Computed values

At the DFT-PBEsol level, an atomically thin sheet of vanadium oxymonochloride shows a DOS within ~0.2 eV of EF of 0.788 states/eV per atom, a spin polarisation near the Fermi level of 99.93 % and a largest atomic spin magnetic moment of 1.466 μB. According to DFT-PBEsol, alpha-plumbic oxide (biaxially strained by +1% in the (100) plane) has a strain energy of 0.646 meV/atom and an average of the two in-plane principal stresses (tension taken as positive) of 0.943 GPa. According to DFT-PBEsol, orthorhombic zirconium orthogermanate (Cmmm, #65) has an electron effective mass of 0.37 m_e. At the GFN1-xTB (tight binding) level, tetragonal carborundum (I-4m2, #119) (biaxially strained by +1% in the (001) plane) shows a DOS within ~0.2 eV of EF of 0.322 states/eV per atom, a strain energy of 0.605 meV/atom and an average of the two in-plane principal stresses (tension taken as positive) of 0.890 GPa. At the DFT-PBEsol level, MgCu2-type SrPt2 (lattice parameters set to BaPt2 values) shows a DOS within ~0.2 eV of EF of 0.689 states/eV per atom, a G_VRH of 48.24 GPa, an aggregate Young's modulus Y (VRH) of 125.4 GPa, an elastic constant C11 of 156.9 GPa, an elastic constant C12 of 78.31 GPa and an elastic constant C44 of 55.31 GPa. At the DFT-PBEsol level, SrCaScIrO6 (F-43m) shows a DOS within ~0.2 eV of EF of 0.542 states/eV per atom and a spin polarisation near the Fermi level of -1.86 %. At the DFT-PBEsol level, cubic PbTiO3 (Pm-3m) (started as Pm-3m) shows a mean atomic volume of 12.0 Å3/atom. In the lab, PbTiO3 (P4mm) shows a volume of 12.63 Å³/atom (diffraction). At the DFT-PBE level, delta-AuSn (P63/mmc) (+1.5% shear strain between [0001] and [11-20]) (remark: doubtful: the differences between the cells may be largely numerical noise or rounding) shows a softest optical mode frequency at q = 0 (negative if unstable) of 52.99 cm-1. At the DFT-PBEsol level, GaAl5P6 (Cm) (-0.8% uniaxial strain along [010]) shows a hole effective mass (harmonic mean over directions) of 0.314 m_e, a strain energy of 0.517 meV/atom and a tension-positive uniaxial stress of -1.017 GPa. At the PET-OMAD-S (machine-learned potential) level, NbC (P-6m2) shows a mean atomic volume of 11.3 Å3/atom. When NbC (Fm-3m) is measured, the volume is 11.16 Å³/atom (diffraction). At the DFT-PBEsol level, SnSi3Ge4 (R3m) (-3.6% biaxial strain in the (10-10) plane, other dimensions held) shows a DOS within ~0.2 eV of EF of 0.075 states/eV per atom, a strain energy of 34.88 meV/atom and an average of the two in-plane principal stresses (tension taken as positive) of -7.056 GPa. At the GW (G0W0 from PBE) level, TaNbO5 (Pm) (-1% uniaxial strain along [100]) shows a computed Eg (direct) of 3.661 eV. According to LDA+U, orthorhombic Ba2TiPbO6 (Amm2, #38) has a mean atomic volume of 13.9 Å3/atom. According to HSEsol, rhombohedral FeCo3S8 (R-3, #148) (biaxially strained by -2% in the (0001) plane) has a largest atomic spin magnetic moment of 1.015 μB. At the MACE-MPA-0 (machine-learned potential) level, monoclinic Zr6NbGeO16 (C2, #5) shows a softest optical mode frequency at q = 0 (negative if unstable) of 65.08 cm-1. At the r2SCAN+D3(BJ) level, triclinic Cd3Br4Cl2 (P-1, #2) shows an a of 6.597 Å, a b lattice parameter of 6.818 Å, a unit cell dimension c of 6.825 Å, a D_calc of 4.852 g cm⁻³, a mean NN distance of 2.709 Å and a shortest Br–neighbor distance in the first coordination shell of 2.769 Å. At the DFT-PBEsol level, tetragonal Hf2ZrNbO8 (P-4m2, #115) (biaxially strained by +2.4% in the (001) plane) shows a strain energy of 22.01 meV/atom and an average of the two in-plane principal stresses (tension taken as positive) of 13.55 GPa. According to DFT (LDA), cubic Mn3AlC (Pm-3m, #221) (at a pressure of 10 GPa) has a magnetization M of 0.64 μB/atom. In the lab, Mn3AlC (Pm-3m) shows a net moment of 0.72 μB/atom (extrapolated to 0 K, from the saturation magnetisation, on an induction-melted alloy). According to DFT-r2SCAN, an atomically thin sheet of Mo2S3Se (remark: doubtful) has an ionization energy of 6.14 eV. At the DFT-PBEsol level, monoclinic Cu2InGaO4 (P2/m, #10) shows a mean atomic volume of 12.3 Å3/atom. At the DFT-PBE level, tetragonal Cu2SiO4 (I41/amd, #141) shows a formation energy of -1.42 eV per atom. At the DFT-PBE level, rhombohedral TaNbC2 (R-3m, #166) shows a mean atomic volume of 11.2 Å3/atom. According to PET-OMat-S (machine-learned potential), rhombohedral MgZn4S5 (R3m, #160) has a G_VRH of 29.40 GPa, an aggregate Young's modulus Y (VRH) of 76.83 GPa, a Poisson's ratio (Voigt–Reuss–Hill average) of 0.307, a vL (polycrystal) of 5.437 km/s, a transverse wave speed cT in a polycrystalline solid of 2.871 km/s and a θD from the mean sound velocity of 347.6 K. At the r2SCAN+rVV10 level, trigonal Ga5Al3N8 (P3m1, #156) shows an electron effective mass of 0.23 m_e.